First-principles data

[PBE] FePt5 (P-3m1): theoretical band gap Eg = 0.0 eV
[LDA] Pb4SiC3 (P3m1): DOS within ~0.2 eV of EF = 0.268 states/eV per atom
[WC] YSi2 (P6/mmm): atomic volume = 19 Å³ per atom [expt.: volume 17.53 Å³/atom (diffraction)]
[PBE] BAlN2 (P3m1): theoretical minimum direct energy gap = 4.740 eV